DFT results

Sc2SSe2 (space group Immm, No. 71) by PBEsol => volume 22.3 Å³/atom
MgZn2O3 (space group I-4m2, No. 119) by PBEsol => volume 11.8 Å³/atom
RuNiCuGa (space group F-43m, No. 216) by LAK => density of states within about 0.2 eV of the Fermi level 0.942 states/eV per atom, mean Fermi velocity 3.270 10⁵ m/s
Cs2ScInI4Br2 (space group P-1, No. 2) by LDA => computed band gap 1.65 eV
CaCd3F8 (space group Pm-3m, No. 221) by PBEsol (remark: doubtful: two programs disagree under PBEsol) => mean lattice thermal conductivity at 300 K 3.451 W/(m K), mean lattice thermal conductivity at 300 K with a single isotope of each element 3.459 W/(m K)
Al3BN2P2 (space group P-4m2, No. 115) by vdW-DF-cx => mean electron mass 0.37 m_e
GaB2N2P (space group I-4m2) by r2SCAN => density 4.315 g/cm³, mean distance to the nearest neighbour 1.782 Å, lattice constant a 2.990 Å, lattice constant c 12.94 Å, mean distance from the Ga site to its 4 nearest neighbours 1.923 Å
CsAgBr2 (space group P4/nmm, No. 129) by r²SCAN+D3(BJ)+SOC => volume 35.0 Å³/atom; vs measured: CsAgBr2 (Cmcm): volume = 33.86 Å³/atom (diffraction)
GeSi3 (space group Pmma, No. 51) by SevenNet-l3i5 (machine-learned potential) => volume 21.2 Å³/atom
Sc3LiAl2 (space group P4/mmm, No. 123) by PBEsol (remark: without LO-TO splitting) => top optical phonon 342 cm-1
Ti2Pt2GeC (space group R3m, No. 160) by PBEsol => computed band gap 0.75 eV
CdGeAsP (space group I2_12_12_1, No. 24) by PBEsol => volume 23.5 Å³/atom